{"compound": "SrCd2Ge2", "space_group": "I4/mmm, No. 139", "method": "linear response in PBEsol", "λe-ph": 0.93}
{"compound": "Sc2InC", "space_group": "R-3m, No. 166", "method": "linear response in PBEsol", "λe-ph": 0.28}
{"compound": "LaIrAs", "space_group": "I4_1md, No. 109", "method": "linear response in PBEsol", "λe-ph": 0.88, "measured": "electron–phonon coupling constant = 0.58 (by McMillan's formula, review quoting the group's 2014 measurements)"}
{"compound": "Ru2AlSi", "space_group": "Fm-3m, No. 225", "method": "linear response in PBEsol", "λe-ph": 0.32}
{"compound": "Ta7Ga", "space_group": "Im-3m", "method": "linear response in PBEsol", "λe-ph": 0.83}
{"compound": "nickel monosilicide", "space_group": "Pmmn, No. 59", "method": "linear response in PBEsol", "λe-ph": 0.21}
{"compound": "MgGa2", "space_group": "P-62m, No. 189", "method": "linear response in PBEsol", "λe-ph": 0.55}
{"compound": "LuPtAu", "space_group": "I4mm, No. 107", "method": "linear response in PBEsol", "λe-ph": 0.29}
{"compound": "Ti3AlH", "space_group": "Pm-3m, No. 221", "method": "linear response in PBEsol", "λe-ph": 0.57}
{"compound": "β-molybdenum diboride", "space_group": "R-3m, No. 166", "method": "linear response in r²SCAN", "λe-ph": 0.40}
{"compound": "ScBeSi", "space_group": "P6_3/mmc, No. 194", "method": "linear response in PBEsol", "λe-ph": 0.35}
{"compound": "Zr2Ti2Cu3", "space_group": "P6/mmm, No. 191", "method": "linear response in PBEsol", "λe-ph": 0.84}
{"compound": "Zr2Cu", "space_group": "I4/mcm, No. 140", "method": "linear response in PBEsol", "λe-ph": 1.57}
{"compound": "PdAuBi2", "space_group": "P-3m1", "method": "linear response in PBEsol", "λe-ph": 0.52}
{"compound": "NaRa", "space_group": "Pm-3m, No. 221", "method": "linear response in PBEsol", "λe-ph": 0.29}
{"compound": "Nb6CO2", "space_group": "P-31m", "method": "linear response in PBEsol", "λe-ph": 0.65}
{"compound": "Hf2NbIn", "space_group": "P4/mmm, No. 123", "method": "linear response in PBEsol", "λe-ph": 0.72}
{"compound": "Nb4CoGe", "space_group": "P4/mcc, No. 124", "method": "linear response in r²SCAN", "λe-ph": 0.64}
{"compound": "LaAcPt2Si2", "space_group": "P-6m2, No. 187", "method": "linear response in PBEsol", "λe-ph": 1.01}
{"compound": "LuPd2CdSb2", "space_group": "P-4m2, No. 115", "method": "linear response in PBEsol", "λe-ph": 0.24}
{"compound": "TlCu2Se2", "space_group": "I4/mmm", "method": "linear response in r²SCAN", "λe-ph": 0.28}
{"compound": "palladium hydride", "space_group": "R3m, No. 160", "method": "linear response in r²SCAN", "λe-ph": 1.24}
{"compound": "Mg2HfTl", "space_group": "P4/mmm, No. 123", "method": "linear response in PBEsol", "λe-ph": 0.22}
{"compound": "NaAuIn2", "space_group": "Cmcm, No. 63", "method": "linear response in PBEsol", "λe-ph": 0.38}